Computed values

crystal, space group, theory, cell volume per atom [Å3/atom], experiment
SrVI₆, "R3, #146", r2SCAN+rVV10, 39.6, -
ZnBeS₂, "Pmc2₁, #26", GGA-PBE, 17.2, -
half-Heusler TiPdGe, -, r²SCAN, 17.3, "TiPdGe (P-62m): volume = 15.52 Å³/atom (293 K, diffraction)"
LaIrAs2, Pnma, r²SCAN, 21.5, -
MnHfO3, R32, r²SCAN, 12.1, -
GeSb₄Se₄, "P3̄m1, #164", r2SCAN+D4, 27.5, -
Mn₃(AsO₄)₂ (manganese(II) arsenate), "C2/m, #12", r2SCAN+U, 11.7, "Mn3(AsO4)2 (P21/c): volume = 13.01 Å³/atom (293 K, diffraction)"
ordered Ba₀.₇₅Sr₀.₂₅B₂O₄, "P2/c, #13", r2SCAN+rVV10, 13.3, -
Ni2CrO5, I41/amd, r2SCAN+U, 11.6, -
RbZnSb, "P2₁3, #198", r²SCAN, 33.4, -
Pt₄Sb₃TeCl, "Pm, #6", r²SCAN, 27.6, -
BaPbBiSb, Pmmm, optB86b-vdW, 32.4, -
BaHgF4, I4/mcm, r²SCAN, 17.8, -
B₃AsS₆, "R3, #146", r²SCAN, 28.6, -
La₂CoCrO₆, "P2₁/c, #14", GGA-PBE, 11.6, -
NiRu3Rh2, P-62m, GGA-PBEsol, 13.0, -
Cs₃Mo₂Br₉, "R3m, #160", r²SCAN, 35.3, Cs3Mo2Br9 (P63/mmc): volume = 33.18 Å³/atom (diffraction)
CdNpF₆, "P2₁/m, #11", r²SCAN, 12.5, -
PtAuF₆, "C2/c, #15", r²SCAN, 14.2, -
Ca₂RuO₃Cl, "Cmcm, #63", r2SCAN+rVV10, 15.0, -
Ca₂N (dicalcium nitride), "R3̄m, #166", rev-vdW-DF2, 23.3, "volume = 24.02 Å³/atom (298 K, diffraction)"
CsPaS₃, "Pm3̄m, #221", r2SCAN+rVV10, 29.2, -
MnZn₂As₂, "Pmmn, #59", HSE, 20.9, -
Mg2IrH7, R-3m, r²SCAN, 10.1, -